| formula | symmetry | method | computed smallest direct gap [eV] | hole mass (harmonic mean over directions) [m_e] | experiment |
|---|---|---|---|---|---|
| scheelite-type LuVO4 | I41/a | HSE06 | 4.300 | 2.236 | LuVO4 (I41/amd): band gap 3.79 eV (normal-incidence reflectance maximum) |
| CaSeF | C2/m | HSE06 | 3.548 | 2.560 | - |